Computed values

With HSE06, we obtain for a neutral Cd interstitial in K2CdAsH (P21/m) (30-atom cell) a theoretical maximum gap around the Fermi energy of 1.494 eV and a theoretical electronic gap between occupied and empty levels of 1.494 eV.
Measurements on undoped InSe (R3m) find a band gap of 1.26 eV (300 K, Photoluminescence). With GW (G₀W₀@r2SCAN), we obtain for Se-site vanadium (site 1 of 2) in γ-indium monoselenide (1 out of 14) a theoretical maximum gap around the Fermi energy of 0.388 eV and a theoretical electronic gap between occupied and empty levels of 0.388 eV.